Simulation summary

With r2SCAN, we obtain for HoZr$_3$Ir$_2$ (space group No. 227) a mean atomic volume of 21 A^3/atom.
Calculations on La$_{24}$LuGa$_7$O$_{48}$ (space group No. 8) with r2SCANh yield a calculated band gap of 5.2 eV.
Calculations on AcGaO3 (space group Pm-3m) with DD-r2SCANH with spin-orbit coupling yield an offset of the lowest direct gap above the band gap computed with DD-r²SCANH of 0.00 eV.
With an estimate of Eu²⁺'s light (r2SCAN+U ΔSCF and a learned potential's force constants), we obtain for Sr2CaF6 (space group Immm) an estimated Eu²⁺ Stokes shift of 0.14 eV and an estimated Eu(II) PL linewidth at T = 300 K of 151 meV.
With r2SCANh, we obtain for Mg$_7$GaV$_8$O$_{16}$ (space group No. 2) a mean atomic volume of 10 A^3/atom.
Calculations on a (112)-oriented surface of BaAg$_2$Sn$_2$ (space group No. 139) with r2SCAN yield a γ$_{surf}$ of 0.6 J m-2.
With r2SCAN, we obtain for the (102) surface of Sc5Zr4N10 (space group C2/m) a γ$_{surf}$ of 1.4 J m-2.
With r2SCAN, we obtain for a (001)-oriented surface of CsCu$_5$S$_3$ (space group No. 51) a γ$_{surf}$ of 0.3 J m-2.
Calculations on Ra$_2$V$_3$O$_9$ (space group No. 9) with r2SCAN+U yield a mean atomic volume of 15 A^3/atom.
Calculations on SnSiO$_3$ (space group No. 148) with r2SCAN+rVV10 yield a ρ of 4.86 g/cm³, an energy relative to competing phases of 50 meV atom⁻¹ and a cohesive energy per atom of 5.73 eV per atom.
Calculations on FeCo4Ga3 (space group P4/mmm) with r2SCAN yield a shear modulus G of 98 GPa and an elastic modulus (E) of 250 GPa.
Calculations on Ca$_7$Zn$_{24}$PdO$_{32}$ (space group No. 1) with B3LYP yield a calculated band gap of 2.3 eV.
With r2SCAN, we obtain for a (100)-oriented surface of SrLa$_3$MgAlO$_8$ (space group No. 38) a γ$_{surf}$ of 1.3 J m-2.
As measured, LaSeF (P63/mmc) has a band gap of 2.81 eV (powder, diffuse reflectance). With HSE06, we obtain for LaSeF (lanthanum fluoride selenide) (space group No. 194) a calculated band gap of 2.6 eV.
Calculations on Mn$_2$Sb$_3$O$_6$Cl (space group No. 13) with r2SCAN+U+rVV10 yield a bulk modulus K of 34 GPa.
With HSE06, we obtain for Zn2SnO4 (space group P4122) a calculated direct gap E$_g$^dir of 3.26 eV and a calculated E$_g$^SOC of 3.26 eV.